With HSE06, we obtain for the (101) surface of CaSc4Zn5 (P4/mmm) (13.2 Å film) (remark: doubtful: it includes the strain energy of another functional's geometry) an E<sub>surf</sub> of 1.41 J m⁻².

Calculations on AuPd<sub>2</sub>Sr<sub>3</sub>Ba (R3m) with PET-OMAD-S (machine-learned potential) yield a bulk modulus B<sub>0</sub> of 31 GPa.

With PBEsol, we obtain for a (11-20) thin film of AuAgCa<sub>2</sub>As<sub>2</sub> (≈9 Å thick, Ag → Hg substitution at the outermost Ag sites) a work function φ of 4.31 eV.

With mBEEF, we obtain for Ir<sub>6</sub>Ta<sub>7</sub> (R-3m) a N(E) within ~0.4 eV of E<sub>F</sub> of 0.795 states/eV per atom.

With SCAN+rVV10, we obtain for tin at the scandium position in BiScMg<sub>2</sub>O<sub>6</sub> (R3) (1 of 7 replaced) (remark: doubtful: it includes the strain energy of another functional's geometry) a substitution energy of 5.22 eV.

With r²SCAN, we obtain for Ni<sub>6</sub>Fe (I4/mmm) a volume per atom of 10.7 Å3/atom.

Calculations on Au<sub>4</sub>Pd<sub>3</sub>Ti<sub>2</sub> (C2/m) with r²SCAN+rVV10+SOC yield a N(E) within ~0.4 eV of E<sub>F</sub> of 0.477 states/eV per atom.

With r²SCAN+SOC, we obtain for aluminum at the gallium position in GaHf<sub>2</sub>As<sub>3</sub> (P-4m2) (1 of 8 replaced) (remark: doubtful: it includes the strain energy of another functional's geometry) a substitution energy of -0.05 eV.

With HSE06, we obtain for Ag<sub>3</sub>Au (Cmcm) a calculated E<sub>gap</sub> of 0.00 eV.

Calculations on silicon at the gallium position in Ga<sub>2</sub>Pd<sub>5</sub>YLa (P4/mmm) (1 of 8 replaced) with HSE06 yield a substitution energy of -0.47 eV.

Calculations on gallium at the silicon position (site 2 of 5) in Si<sub>4</sub>C (Imm2) (1 of 40 replaced) with PET-OMAD-S (machine-learned potential) yield a substitution energy of 0.58 eV.

With r²SCAN, we obtain for Sn<sub>3</sub>Au<sub>8</sub>Ca<sub>3</sub> (P-1) a cell length a of 4.634 Å, a unit-cell parameter b of 8.708 Å and a c-axis lattice parameter of 8.794 Å.

Calculations on a GaZnFe<sub>4</sub>(110) slab (C2/m) (7.0 Å thick film) with HISS yield a work function φ of 4.67 eV.

Calculations on Pd<sub>6</sub>MnHf (P6<sub>3</sub>/mmc) with PBEsol yield an elastic stiffness coefficient c<sub>13</sub> of 121.8 GPa, an elastic stiffness coefficient c<sub>33</sub> of 337.1 GPa, an elastic stiffness coefficient c<sub>44</sub> of 61.72 GPa, a maximum local spin moment of 3.849 μ_B and a VRH Poisson's ratio of 0.326.

With HSE06, we obtain for MnHf<sub>6</sub>AsP (P-6) (remark: doubtful: it includes the strain energy of another functional's geometry) a mixing enthalpy with respect to P-62m Hf<sub>6</sub>MnAs<sub>2</sub> and P-62m Hf<sub>6</sub>MnP<sub>2</sub> of -0.673 meV atom⁻¹.

Calculations on an Al<sub>3</sub>Ga<sub>2</sub>As<sub>2</sub>Sb<sub>3</sub>(11-20) slab (R3m) (8.4 Å thick film) with PBEsol yield an E<sub>vac</sub> − E<sub>CBM</sub> of 4.18 eV.

With r²SCAN, we obtain for germanium at the gold position in A15 AuV<sub>3</sub> (1 of 8 replaced) a cell length a of 4.827 Å, a mean dopant-site bond length (CN = 12) of 2.623 Å and a lattice volume change on a per-atom basis of -0.835 %.

With SG4, we obtain for Na substituting for Sn in Cu3Sn (P63/mmc) (1 in 6) a N(E) within ~0.4 eV of E<sub>F</sub> of 0.275 states/eV per atom.

Calculations on As substituting for N (3-fold site) in W2N3 (P63/mmc) (1 in 24) with LDA (remark: doubtful: it includes the strain energy of another functional's geometry) yield a substitution energy of -0.44 eV.

With PBEsol, we obtain for Pd<sub>7</sub>Pt<sub>3</sub> (P-1) a N(E) within ~0.4 eV of E<sub>F</sub> of 1.631 states/eV per atom.

With PBEsol, we obtain for a Zn<sub>2</sub>Cu<sub>4</sub>Y(100) slab (I4/mmm) (12.7 Å thick film) a N(E) within ~0.2 eV of E<sub>F</sub> of 0.399 states/eV per atom.

Calculations on Pt<sub>3</sub>TeS<sub>2</sub>Se<sub>3</sub> (P3m1) with rVV10 (remark: doubtful) yield a N(E) within ~0.4 eV of E<sub>F</sub> of 0.321 states/eV per atom.

Experimentally, Fe3Sn (P63/mmc) has an ordered moment of 2.2 μB (for Fe, saturation magnetisation). Calculations on D019 Fe3Sn (P63/mmc) with r²SCAN+rVV10 yield a N(E) within ~0.4 eV of E<sub>F</sub> of 0.533 states/eV per atom, a spin polarisation in the vicinity of the Fermi level of -30.86 % and a maximum local spin moment of 2.765 μ_B.

Calculations on a (100) thin film of AuWTa (≈8 Å thick, Au → Cu substitution at the outermost Au sites) with HISS yield a calculated E<sub>gap</sub> of 0.00 eV.